When Al4PAs3 (I-42m) is calculated with PET-OMAD-S (machine-learned potential), the bulk modulus B0 is 71 GPa. We ran PBE on Zr4BNS2 (P-3m1, #164) (remark: doubtful: it includes the strain energy of another functional's geometry) and found that its formation energy per atom is -1.5 eV per atom. We ran PBE on Hf2Ti2VSi3 (Pm, #6) (-0.75% biaxial strain in the (010) plane) and found that its N(E) within ~0.2 eV of EF is 0.685 states/eV per atom, its spin polarization around the Fermi energy is 2.39 %, its maximum local spin moment is 0.456 Bohr magnetons, its elastic strain energy is 1.154 meV per atom and its average in-plane normal stress (+ tensile, − compressive) is -1.478 GPa. When a two-dimensional crystal of SnPtS2Se2 is calculated with GLLB-SC, the theoretical bandgap energy is 1.6 eV. When Zn3Bi2S2Cl8 (C2/m, #12) is calculated with PET-OMAD-S+D3(BJ) (machine-learned potential), the bulk modulus B0 is 39 GPa. Experiment gives GaP (F-43m) a volume of 20.24 Å³/atom (diffraction). When wurtzite gallium phosphide (P6_3mc, #186) is calculated with PBEsol, the cell volume per atom is 20 Å3/atom. When InScO3 (Cm, #8) is calculated with LDA (remark: doubtful: it includes the strain energy of another functional's geometry), the formation energy per atom is -2.8 eV per atom. In the lab, TiC (Fm-3m) at ambient pressure shows a volume of 10.13 Å³/atom (diffraction). When rock-salt TiC (Fm-3m) (at 9 GPa) is calculated with r2SCAN, the cell volume per atom is 10 Å3/atom. When CoPd (Pm-3m, #221) is calculated with revPBE, the cell volume per atom is 14 Å3/atom. We ran r2SCAN on Mg3Sb2P4 (P-43m) (+3.6% biaxial strain in the (001) plane) (remark: doubtful) and found that its elastic strain energy is 12.82 meV per atom. When NiAs2Se6 (P-31m) is calculated with AM05, the N(E) within ~0.2 eV of EF is 0.793 states/eV per atom. We ran PBEsol on MgZnSi2O6 (C2/c, #15) and found that its cell volume per atom is 11 Å3/atom. We ran PBE on LaAgOTe (P3m1, #156) and found that its unit cell dimension a is 4.299 Å, its c is 6.597 Å, its density is 6.139 g cm⁻³ and its mean nearest-neighbor separation is 2.477 Å. When L10 FePd (P4/mmm) (at 7.5 GPa) is calculated with PBEsol, the cell volume per atom is 13 Å3/atom. We ran PBEsol on Fe2CoNi (Cmcm, #63) and found that its N(E) within ~0.2 eV of EF is 0.900 states/eV per atom, its spin polarization around the Fermi energy is -63.77 % and its maximum local spin moment is 2.631 Bohr magnetons. When TiVC2 (R-3m, #166) is calculated with PBEsol, the N(E) within ~0.2 eV of EF is 0.419 states/eV per atom and the mean magnitude of the group velocity on the Fermi surface is 4.056 10⁵ m/s. When Ag7MnAs4 (P-42m, #111) (at 1 GPa) is calculated with r2SCAN, the theoretical bandgap energy is 0.0 eV. In experiments on K2SrNiN6O12 (Fm-3) at ambient pressure, the volume is 13.18 Å³/atom (diffraction). When K2SrNiN6O12 (Fm-3, #202) (at 1.5 GPa) is calculated with r2SCAN, the cell volume per atom is 12 Å3/atom. We ran PET-OMAD-S (machine-learned potential) on In4AlPAs4 (Cm) (-2% biaxial strain in the (010) plane) and found that its elastic strain energy is 7.411 meV per atom and its average in-plane normal stress (+ tensile, − compressive) is -2.242 GPa. We ran PBEsol on Sr2ZrNbO6 (I4/m, #87) (-1.2% biaxial strain in the (100) plane) and found that its N(E) within ~0.2 eV of EF is 0.237 states/eV per atom. When K2Zn3N2Te (P6/mmm, #191) (at 1 GPa) is calculated with LDA (remark: doubtful), the c is 5.666 Å. When Hf2N2O (Imm2, #44) is calculated with PBE, the theoretical bandgap energy is 2.8 eV. We ran r2SCAN on TiSiO4 (P-3m1) and found that its unit cell dimension a is 5.424 Å, its c is 9.501 Å, its density is 1.920 g cm⁻³, its mean nearest-neighbor separation is 1.686 Å, its min. Ti–1NN distance is 1.770 Å and its distance from titanium to the furthest atom in its first coordination sphere is 1.823 Å. When BaPbZr2O6 (Pmm2, #25) (+0.5% uniaxial strain along [001]) is calculated with PBEsol, the theoretical bandgap energy is 3.3 eV. We ran PBE on a two-dimensional crystal of WMoO6 (+3% biaxial strain in its plane) (remark: doubtful) and found that its VBM depth below vacuum is 8.9 eV. We ran revTPSS on CeRhHg2In3 (P-4m2, #115) and found that its net magnetization is 0.1 μB per atom. We ran PET-OMat-S (machine-learned potential) on CrNbS4 (Cmmm, #65) (-1.5% biaxial strain in the (001) plane) and found that its cell volume per atom is 19 Å3/atom. We ran PET-MAD-S 1.6 (machine-learned potential) on Cu3AsS3 (R3c, #161) and found that its bulk modulus B0 is 46 GPa. When a two-dimensional crystal of ZnBi2Te4 (+3.6% biaxial strain in its plane) is calculated with PBEsol (remark: doubtful), the hole conductivity effective mass (directional harmonic mean) is 0.822 m₀. We ran r2SCAN on HfZrS4 (I-4m2) and found that its elastic modulus C33 is 47.41 GPa, its elastic modulus C44 is 26.00 GPa, its Poisson's ratio (Hill) is 0.256, its longitudinal sound speed in the polycrystalline material is 4.760 km s⁻¹, its transverse sound velocity vt of the polycrystalline aggregate is 2.727 km s⁻¹ and its Debye temperature from elastic constants is 313.4 K. When B5NP2As2 (R3m) is calculated with PBE, the formation energy per atom is -0.1 eV per atom. We ran PBEsol on LiLaVAs2 (Pmmm, #47) (spins alternating (001) planes) and found that its theoretical bandgap energy is 0.0 eV.